First-principles data

crystal; space group; system; theory; calculated band-gap energy [eV]; experiment
In2Ga3As4Sb; No. 160; +2% biaxial strain in the (0001) plane, other dimensions held; DFT-HSE06; 0.0; -
Ba2ZrSnO6; No. 225; at 2 GPa; DFT-HSE06; 6.1; BaZr0.5Sn0.5O3 (alloy, Pm-3m) at ambient pressure: band gap = 4.2 eV (UV-vis diffuse reflectance at room temperature)
Pb5SSeTe3; No. 160; -; rev-vdW-DF2; 0.6; -
TaNbSi2C4; P3m1; -4.5% biaxial strain in the (10-10) plane, other dimensions held; DFT-r2SCAN; 0.0; -
α-SnS; No. 62; -3% biaxial strain in the (001) plane; DFT (LDA); 0.5; unstrained SnS (Pnma): band gap = 1.07 eV
Mg4GeSn; No. 166; -; GW (G0W0@r2SCAN); 0.4; -
CaZn2AlGa; No. 22; -; DFT-HSE06; 0.0; -
CaAcGaO4; No. 107; -; DFT-HSE06; 4.9; -
B4PAs2Sb; No. 25; +1% biaxial strain in the (100) plane; ωB97X; 5.9; -
TiIr2In; I4/mmm; -; DFT (LDA); 0.0; -
ZrGeO4; No. 12; on the lattice of TiGeO4; TM; 3.7; -
SrRh2Sn2; Fmmm; -; optPBE-vdW; 0.0; -
WO3; Pbcn; -; DSH; 3.6; WO3 (monoclinic, P21/c): band gap = 2.79 eV (powder, sheet-like crystals with predominant {002} facets)
Ba2LaTaO6; No. 148; +2.4% biaxial strain in the (10-10) plane; DFT-r2SCAN; 4.0; -
AlB2N3; No. 115; at 3 GPa; DFT-HSE06; 3.5; -
Sc2CH2; No. 164; -0.5% biaxial strain in the (0001) plane; r2SCAN+rVV10; 0.0; -
KRhTe2; C2/m; -; DFT-HSE06; 1.0; -
Rb2SeBr4; No. 139; -; DFT-HSE06; 2.9; -
Sc5GaN6; No. 47; -; DFT-r2SCAN; 0.7; -
CaAuZn2Si; I4mm; -2.4% uniaxial strain along [100]; HISS; 0.0; -
Pd7Ag; No. 225; -; DFT-r2SCAN; 0.0; -
CaZrSb2; No. 8; -; DFT-HSE06; 0.0; -
Nb2V3Al; No. 166; +2.4% biaxial strain in the (11-20) plane; HSE12s; 0.0; -
Al6AsSb5; No. 156; on the lattice of Ga6AsSb5; DFT-PBEsol; 0.5; -
BaS3; No. 41; -; DSH+SOC; 2.9; BaS3 (P-421m): band gap = 2.6 eV (film, 295 K, optical transmission)
K3PSe3S; Cm; -; PBEsol+SOC; 2.2; -
MgLaCuP2; No. 156; -2.4% biaxial strain in the (11-20) plane, other dimensions held; DFT-r2SCAN; 0.7; -
LaCo2Ga5; No. 71; -; DFT-PBEsol; 0.0; -
MgHg2ZnTe4; Pmm2; -; DFT-HSE06; 1.1; -
Fr2Na2TeSe; No. 74; -; CAM-B3LYP; 4.9; -
Hf3S2Se2Te2; No. 156; -0.75% biaxial strain in the (0001) plane; HSE06+D3(BJ); 0.0; -
CsRbAu2Te2Se4; No. 5; +0.5% uniaxial strain along [100]; HISS; 2.0; -